DFT results

3C-AlN, -3% (001) biaxial strain
functional: DSH
calculated E$_g$ (direct): 6.446 eV
experimental value: AlN (F-43m): smallest direct gap = 5.93 eV (film, spectroscopic ellipsometry)

C5 Ge1 Si6 [P31m], shear strain of +1.5% between the [1-100] and [0001] directions
functional: DFT-LDA
calculated E$_g$ (direct): 1.429 eV

Ga1 Li1 Pt1 Zr1 [F-43m], +1.5% (001) biaxial strain
functional: HSE06 hybrid DFT
calculated E$_g$ (direct): 2.276 eV

ordered Sc$_{0.5}$Al$_{0.5}$N [P-4m2], external pressure of 1.5 GPa
functional: B3LYP
calculated E$_g$ (direct): 4.722 eV